rhombohedral Pb$_{2}$SeTe(11$\bar{2}$0) surface (R$\bar{3}$m) (4.4 Å film) was studied in PET-MAD-S 1.6 (machine-learned potential), where its surface energy γ equals 0.2 J m⁻².
Within GGA-PBEsol, the (110) surface of tetragonal WSi2 (I4/mmm) (15.9 Å film) is found to have a nearest-neighbor distance averaged over all atoms of 2.548 Å, a slab thickness d between the centres of the outermost atoms of 13.66 Å and a minimum atomic pair distance r$_{min}$ of 2.490 Å.
triclinic Pt$_{5}$S$_{4}$Se$_{6}$ (P1) was studied in PBE+D3(BJ) (remark: doubtful), where its D(E) averaged from about 0.4 eV below to about 0.4 eV above E$_{F}$ equals 0.208 states/eV per atom.
Within GGA-PBE, orthorhombic CrCS(100) surface (Pmn2$_{1}$) (7.2 Å film) (remark: doubtful: it includes the strain energy of another functional's geometry) is found to have a surface energy γ of 0.6 J m⁻².
trigonal Zr$_{2}$NbC$_{2}$N(10$\bar{1}$0) surface (P$\bar{3}$m1) (11.2 Å film) was studied in AM05, where its work function equals 3.2 eV.
rhombohedral Cs$_{8}$BaPbBr$_{12}$ (R$\bar{3}$) was studied in GGA-PBE, where its S-wave velocity of the polycrystalline material equals 1.135 km s⁻¹, its Debye temperature (elastic) equals 104.6 K and its hole conductivity effective mass (directional harmonic mean) equals 3.917 m_0.
A two-dimensional (2D) nanosheet of Sn$_{2}$GeS$_{2}$Se$_{3}$Te was studied in GGA-PBE, where its nearest-neighbor distance averaged over all atoms equals 2.616 Å, its thickness between the outermost atoms equals 3.575 Å, its unit-cell parameter a equals 3.728 Å, its lattice parameter b equals 19.72 Å, its mean Sn–neighbor distance (6 nearest neighbors) equals 2.755 Å and its mean Ge–neighbor distance (6 nearest neighbors) equals 2.555 Å.
Within GGA-PBEsol, trigonal Gd$_{2}$O$_{2}$Se(10$\bar{1}$1) surface (P$\bar{3}$m1) (6.0 Å film) is found to have a nearest-neighbor distance averaged over all atoms of 2.265 Å, a slab thickness d between the centres of the outermost atoms of 4.569 Å and a minimum atomic pair distance r$_{min}$ of 2.095 Å.
Within GGA-PBEsol, trigonal InAlNSb (P3m1) is found to have a D(E) averaged from about 0.4 eV below to about 0.4 eV above E$_{F}$ of 0.230 states/eV per atom.
Within GGA-PBEsol, CrB-type ScSi(100) surface (7.9 Å film) is found to have a nearest-neighbor distance averaged over all atoms of 2.557 Å, a slab thickness d between the centres of the outermost atoms of 6.021 Å and a minimum atomic pair distance r$_{min}$ of 2.352 Å.
monoclinic B$_{12}$GeC$_{2}$ (Cm) was studied in LAK, where its calculated bandgap energy equals 2.8 eV.
$\mathrm{S_{Cl}}$ in orthorhombic LiCl (Immm) (under +1.5% of biaxial strain in the (110) plane, 1 in 27) was studied in PBEsol+D3(BJ), where its substitution energy E$_{sub}$ equals 3.3 eV.
Within SevenNet-0 (machine-learned potential), tetragonal NaI$_{3}$O$_{8}$ (P$\bar{4}$) is found to have a formation energy per atom of -0.6 eV per atom.
Experiment gives Gd2O3 (Ia-3) a band gap of 5.4 eV (at an unstated temperature). hexagonal Gd$_{2}$O$_{3}$ (P$\bar{3}$m1) was studied in HSE, where its calculated width of the largest electronic gap close to E$_{F}$ equals 5.613 eV, its calculated energy gap between occupied and unoccupied states equals 5.613 eV and its maximum site-projected spin moment equals 6.842 μ_B.
A two-dimensional (2D) nanosheet of rhombohedral InSe (R3m) (1 layer) was studied in PBE+D3(BJ), where its hole conductivity effective mass (directional harmonic mean) equals 4.774 m_0.
Within GGA-PBEsol, monoclinic Na$_{8}$Ti$_{3}$SnO$_{12}$ (C2) is found to have a calculated bandgap energy of 3.0 eV.
Ba2SrTiMoO8 (R3m) was studied in revPBE (remark: doubtful: it includes the strain energy of another functional's geometry), where its alloy formation enthalpy from the R3m parent compounds Ba$_{3}$TiMoO$_{8}$ and Sr$_{3}$TiMoO$_{8}$ equals 8.730 meV/atom.
Within GGA-PBE, cubic AlIn$_{3}$As$_{4}$ (P$\bar{4}$3m) (remark: doubtful: the gap is so narrow that the bands may be crossed or inverted) is found to have a calculated bandgap energy of 0.1 eV.
The (10-10) surface of YAgPb (P-62m) (13.1 Å film) was studied in GGA-PBE (remark: doubtful), where its D(E) averaged from about 0.2 eV below to about 0.2 eV above E$_{F}$ equals 0.333 states/eV per atom.
Within LAK, Sc substituting for Y in YB2C2 (P4/mbm) (1 in 8) (remark: doubtful: it includes the strain energy of another functional's geometry) is found to have a substitution energy E$_{sub}$ of 0.6 eV.
tetragonal LiCoAs (P4/nmm) was studied in r²SCAN, where its D(E) averaged from about 0.4 eV below to about 0.4 eV above E$_{F}$ equals 0.617 states/eV per atom.
Within PBE+D3(BJ), a sheet of W3S4Se2 (Cm) (2 layers) is found to have an energy of cleavage of 0.6 J m⁻².
Within PET-OMAD-S (machine-learned potential), monoclinic Ti$_{2}$W$_{3}$ (C2/m) is found to have a lowest optical phonon frequency at Γ (imaginary shown as negative) of 106.1 cm^-1.
orthorhombic YRe$_{2}$SiC (Cmcm) was studied in PW91, where its atomic volume equals 16 Å³/atom.